How well do first-principles methods describe C2H2Cs2N10 (P212121)?

Volume
- calculated, r²SCAN+rVV10: 14.16 Å³/atom
- lab: 14.47 Å³/atom (200 K, diffraction)